{"compound": "PtAl", "space_group": "Pm-3m", "system": "lattice parameters set to NiAl values", "method": "PET-OMat-S (machine-learned potential)", "Hill-averaged shear modulus GH [GPa]": 56.97, "modulus of elasticity (Hill average) [GPa]": 163.9, "elastic modulus C11 [GPa]": 445.2, "elastic modulus C12 [GPa]": 439.6, "elastic modulus C44 [GPa]": 176.7, "ν (Hill average)": 0.438}
{"compound": "AlBN2", "space_group": "P3m1", "method": "LDA", "computed E_gap [eV]": 4.1}
{"compound": "ordered Mg0.5Cd0.5Sn0.5Ge0.5O3", "space_group": "R3", "method": "PBE0@PBE", "computed E_gap [eV]": 4.0}
{"compound": "ordered AlAs0.5Sb0.5", "space_group": "C222", "method": "PBEsol", "hole effective mass (harmonic mean over directions) [m0]": 0.205, "Hill-averaged shear modulus GH [GPa]": 33.35, "modulus of elasticity (Hill average) [GPa]": 84.79, "ν (Hill average)": 0.271, "theoretical Vickers hardness (Hv, empirical model) [GPa]": 5.035}
{"compound": "tetragonal tin monophosphide", "system": "-3% (001) biaxial strain", "method": "PBEsol+D3(BJ)", "computed E_gap [eV]": 0.0}
{"compound": "ZnZrO2Se", "space_group": "P4/mmm", "method": "LDA", "E_form [eV/atom]": -1.9}
{"compound": "PbSiGe2", "space_group": "Pmm2", "system": "shear strain of +6.75% between the [100] and [001] directions", "method": "MACE-MPA-0 (machine-learned potential)", "energy difference ΔE with respect to the unstrained lattice [meV per atom]": 9.691, "τ_shear [GPa]": 1.717}
{"compound": "Pb3S2Se", "space_group": "Immm", "system": "+1.5% [100] uniaxial strain", "method": "optB88-vdW", "remark": "without LO-TO splitting", "maximum zone-center phonon frequency (no LO-TO splitting) [1/cm]": 189}
{"compound": "CdZnSn2O6", "space_group": "R3", "system": "-1.5% biaxial strain in the (10-10) plane", "method": "PBEsol", "remark": "doubtful", "hole effective mass (harmonic mean over directions) [m0]": 2.947}
{"compound": "WSSe", "system": "two-dimensional (2D) nanosheet, in-plane strain: +1.6%, biaxial", "method": "GFN1-xTB (tight binding)", "energy difference ΔE with respect to the unstrained lattice [meV per atom]": 6.185, "avg. in-plane σ2D (tension > 0) [N/m]": 1.966}
{"compound": "BaZrO3 (barium zirconium oxide)", "space_group": "I4/m", "method": "PBE", "computed E_gap [eV]": 3.3, "expt.": "BaZrO3 (Pm-3m): band gap = 4.93 eV (powder, diffuse reflectance)"}
{"compound": "ZnSnO2", "space_group": "P4/nmm", "method": "rev-vdW-DF2", "average volume per atom [Å³/atom]": 17}
{"compound": "Ti2N2O", "space_group": "Cc", "method": "MACE-MPA-0 (machine-learned potential)", "average volume per atom [Å³/atom]": 11}
{"compound": "TiSnS4", "system": "two-dimensional (2D) nanosheet, in-plane strain: -3%, biaxial", "method": "PBE", "remark": "without LO-TO splitting", "maximum zone-center phonon frequency (no LO-TO splitting) [1/cm]": 375}
{"compound": "RbAu2Br3", "space_group": "Cmcm", "method": "HSE06@PBE", "computed E_gap [eV]": 2.3}
{"compound": "gamma-Si3N4", "space_group": "Fd-3m", "method": "CHGNet 0.3.0 (machine-learned potential)", "average volume per atom [Å³/atom]": 8, "expt.": "Si3N4 (P63/m): volume = 10.40 Å³/atom (295 K, diffraction)"}
{"compound": "Cr3C2N", "space_group": "P-62m", "system": "-0.8% (0001) biaxial strain", "method": "PET-MAD-S 1.6 (machine-learned potential)", "average volume per atom [Å³/atom]": 8}
{"compound": "In5P2AsN2", "space_group": "Cm", "method": "r2SCAN+D3(BJ)", "remark": "doubtful: it includes the strain energy of another functional's geometry", "E_form [eV/atom]": -0.2}
{"compound": "ordered Mn2In0.5Al0.5B2", "space_group": "Cmmm", "system": "collinear AFM, moments changing sign from one (001) plane to the next", "method": "PBEsol", "N(E) within ~0.4 eV of EF [states/eV per atom]": 0.611, "highest spin magnetic moment among all atomic sites [μB]": 0.702, "energy referenced to the solution from a ferromagnetic initial guess [meV per Mn atom]": -11.16}
{"compound": "ScBiSe2Te", "space_group": "R3m", "method": "PBEsol", "remark": "doubtful: it includes the strain energy of another functional's geometry", "E_form [eV/atom]": -0.9}
{"compound": "SiSe2", "space_group": "P42/mnm", "method": "PET-OMat-S+D3(BJ) (machine-learned potential)", "average volume per atom [Å³/atom]": 21, "expt.": "SiSe2 (Ibam): volume = 28.28 Å³/atom (diffraction)"}
{"compound": "AgGaO2", "space_group": "P4/mmm", "method": "r2SCAN+rVV10", "ρ_calc [g cm⁻³]": 6.902, "mean nearest-neighbour (NN) spacing [angstrom]": 2.060, "a-axis length [angstrom]": 3.766, "length of lattice vector c [angstrom]": 3.555, "average Ag-site bond length (4 nearest neighbors) [angstrom]": 2.590}
{"compound": "TiSnSe4", "system": "sheet, -1.5% biaxial strain in its plane", "method": "PET-OMat-S (machine-learned potential)", "lowest q = 0 optical phonon frequency ν_opt (minus sign if imaginary) [1/cm]": -87.12}
{"compound": "CsAu (caesium auride)", "space_group": "Pm-3m", "method": "PBE+D3(BJ)", "remark": "without LO-TO splitting", "maximum zone-center phonon frequency (no LO-TO splitting) [1/cm]": 59}